## monoclinic Br₇Ca₂IPb₂ [Cm]
mTASK results
calculated band gap: 4.8 eV

## In2BiSbSe4 [P2/m], +1.6% biaxial strain in the (001) plane
vdW-DF2 results
volume: 33 Å³/atom

## orthorhombic PdPt₃V₂ [Pmm2]
OFR2 results
energy of formation: -0.5 eV/atom

## BaSbO3 [R-3]
DFT-PBEsol results
volume: 15 Å³/atom

## monoclinic tellurium disulfide [C2]
r2SCAN+D4 results
calculated band gap: 1.4 eV

## La3Sn [I4/mmm]
BEEF-vdW results
density of states within about 0.2 eV of the Fermi level: 1.416 states/eV per atom
mean Fermi velocity: 3.275 10⁵ m/s

## Ti2InC [P63/mmc], +1.2% biaxial strain in the (10-10) plane
DFT-PBEsol results
electron-phonon coupling constant λ: 0.128
electrons' mean free path at 300 K: 17.80 nm

## orthorhombic AsBi₅Nb₅Ta [Imm2]
MACE-MPA-0 (machine-learned potential) results
volume: 22 Å³/atom

## tetragonal Al₂ScTiZn₄ [P4/mmm]
r2SCAN+rVV10 results
energy of formation: -0.2 eV/atom

## zinc-blende cadmium sulphide [F4̄3m], uniaxial strain ε = +0.5% along [001]
rVV10 results
volume: 26 Å³/atom
experiment: unstrained CdS (F-43m): volume = 24.81 Å³/atom (diffraction)

## tetragonal CdF₄In₂ [I4/mmm], biaxial ε∥ = +1.2%, (001) plane
hybrid DFT (HSE06) results
calculated smallest direct gap: 1.919 eV

## orthorhombic BaI₂O₄ [Ccce]
SevenNet-l3i5 (machine-learned potential) results
volume: 24 Å³/atom

## RbLiH2I4 [I222]
DFT (r2SCAN) results
density: 3.590 g/cm³
mean distance to the nearest neighbour: 2.266 Å
lattice constant a: 6.746 Å
lattice constant b: 8.758 Å
lattice constant c: 9.427 Å
mean distance from the Li site to its 4 nearest neighbours: 2.820 Å

## orthorhombic Ni₃S [Cmcm], biaxial ε∥ = +4.5%, (001) plane
r2SCAN+rVV10 results
volume: 11 Å³/atom

## Zn4Hg2Se2TeS3 [C2]
DFT (r2SCAN) results
lowest optical phonon at the zone centre (negative if imaginary): 23.45 cm⁻¹

## monoclinic PtS₄Se₂Sn₂ [C2/m], biaxial ε∥ = +0.5%, (100) plane
rev-vdW-DF2 results
remark: doubtful: the gap is so narrow that the bands may be crossed or inverted
calculated band gap: 0.1 eV